Crystal  Symmetry  Case  Functional  Result  measured
InAl3P4  #215  -  G0W0 from r2SCAN (with r2SCAN's spin-orbit coupling added)  calculated direct bandgap E_g,dir (G0W0 with SOC) 2.64 eV; calculated G0W0+SOC direct–fundamental gap difference 0.00 eV  -
CsNaSiAs2  #70  -  DFT-r2SCAN  modulus of elasticity in shear 10 GPa; Young's modulus 26 GPa  -
potassium metasilicate (K2SiO3)  #63  spin-restricted  DFT-r2SCAN  volume per atom 16.5 Å3/atom  K2SiO3 (P21/c): volume 16.80 Å³/atom (diffraction)
Ni4Al5S  #139  -  DFT-r2SCAN  volume per atom 13.7 Å3/atom  -
Ca4Mg31Al6  #150  -  DFT-r2SCAN  volume per atom 22.9 Å3/atom  -
Co2TaTe2  Pnma  -  r2SCAN+rVV10  net magnetic moment μ 0.00 μB/atom  -
CsSc5Hf2S12  #12  -  r2SCAN+rVV10  B_0 37 GPa  -
Cs2NdTbTe4  #10  -  DFT-r2SCAN  B_0 28 GPa  -